Calculated properties

CaBe2As2 (space group No. 164) was studied in DFT-r2SCAN, where its lattice constant a equals 3.879 Å, its lattice constant c equals 6.799 Å, its density equals 3.898 g/cm³ and its mean distance to the nearest neighbour equals 2.452 Å. In experiments on it, a = 3.876 Å (Guinier powder X-ray diffraction).
Within r²SCAN+rVV10, SnZnTe2 (space group No. 160) (pressurized to 1 GPa) is found to have a lattice constant a of 4.219 Å, a lattice constant c of 24.51 Å, a density of 5.794 g/cm³, a mean distance to the nearest neighbour of 2.679 Å and a mean distance from the Te site to its 3 nearest neighbours of 2.735 Å.